Computed values

Cd2ZnTe2Se [Cmc21]
functional: Slack's formula on r2SCAN+rVV10's elastic constants
lattice thermal conductivity at room temperature from the Slack model: 0.9 W m-1 K-1

Nb9VO25 [I-4]
functional: DFT-r2SCAN
crystal density: 4.49 g cm⁻³
energy relative to the most stable decomposition products: -8 meV atom⁻¹
cohesive energy (E_coh): 6.68 eV/atom

Ca3Al2O6 (C3A) [R-3]
functional: DFT-r2SCAN
V/N: 13.7 Å3/atom
experiment: Ca3Al2O6 (Pm-3m): volume 13.43 Å³/atom (diffraction)

zircon-type holmium chromate(V)
functional: r2SCAN+rVV10
crystal density: 6.04 g cm⁻³
energy relative to the most stable decomposition products: 7 meV atom⁻¹

Sc2MgO [R-3m]
functional: r2SCAN+rVV10
crystal density: 3.16 g cm⁻³
energy relative to the most stable decomposition products: 54 meV atom⁻¹
cohesive energy (E_coh): 4.88 eV/atom
DOS(E_F): 0.63 per eV per atom

Pd3HgPbSe2 [R-3m]
functional: DFT-r2SCAN
modulus of rigidity: 20 GPa
E: 55 GPa

Sc6Rh2Sn [Immm]
functional: DFT-r2SCAN
V/N: 21.3 Å3/atom

Fe7Si4O16 [P-1]
functional: r2SCAN+U
formation energy from the elements: -2.22 eV/atom

Cd2GaPN4 [I-4]
functional: DFT-HSE06
net magnetic moment μ: 0.00 Bohr magnetons per atom

Sr3Ga2O6 [I4/mmm]
functional: r2SCAN+rVV10
crystal density: 5.59 g cm⁻³
energy relative to the most stable decomposition products: 3 meV atom⁻¹
cohesive energy (E_coh): 5.35 eV/atom

Hf2Mo3Si4 [P41212]
functional: DFT-r2SCAN
V/N: 15.4 Å3/atom

Fe3Co4Ge2 [P-3m1], (01-13) surface
functional: RPBE
workfunction: 4.57 eV

TaNiSi [Pnma]
functional: DFT-r2SCAN
crystal density: 11.20 g cm⁻³
energy relative to the most stable decomposition products: -48 meV atom⁻¹
cohesive energy (E_coh): 6.44 eV/atom
DOS(E_F): 0.53 per eV per atom

BaGa2As2 [P21/c]
functional: DD-r2SCANH with spin-orbit coupling
DD-r2SCANH minimum direct gap minus fundamental gap: 0.14 eV

FeV2O6 [P-1]
functional: r2SCAN+U
crystal density: 4.16 g cm⁻³
energy relative to the most stable decomposition products: 26 meV atom⁻¹

LaP3O9 [C2221], (110) surface
functional: r2SCAN+rVV10
electron affinity (semilocal DFT): 1.23 eV
ionisation potential from a semi-local functional: 6.90 eV